Computed values

compound & symmetry & functional & V/N [Å³/atom] & experiment \\
\hline
Fe$_{5}$B$_{2}$ & C2/c & r²SCAN & 10 & - \\
Ti$_{2}$VC$_{3}$ & Immm & r²SCAN & 10 & - \\
Ga$_{7}$Pb$_{2}$ & P$\bar{3}$1m & r²SCAN & 22 & - \\
icosahedral boron arsenide (B$_{6}$As) & - & r²SCAN & 9 & - \\
BaHgO$_{2}$ & R$\bar{3}$m & r²SCAN & 24 & BaHgO2 (P6322): volume 20.59 Å³/atom (diffraction) \\
MgCd$_{4}$Se$_{5}$ & I$\bar{4}$ & r2SCAN+rVV10 & 28 & - \\
Rb$_{3}$BiO$_{3}$ & P2$_{1}$3 & HSE & 25 & - \\
Ba$_{3}$TiNb$_{4}$O$_{15}$ & Pc & r²SCAN & 14 & - \\
Cu$_{2}$InAlSe$_{2}$S$_{2}$ & P1 & r²SCAN & 21 & - \\
K3GaTe3 & P21/c & r²SCAN & 39 & - \\
MgHg$_{2}$Se$_{2}$S & Cmc2$_{1}$ & r2SCAN+rVV10 & 27 & - \\
BaPd$_{4}$Tl$_{2}$ & I4/mcm & r²SCAN & 22 & - \\
HfTa$_{2}$P & Cmcm & r²SCAN & 17 & - \\
NbAl$_{2}$ & Pnma & r²SCAN & 16 & - \\
MgPdAu$_{4}$ & C2/m & r²SCAN & 17 & - \\
CuNbTe$_{2}$ & P2$_{1}$/m & r2SCAN+rVV10 & 22 & - \\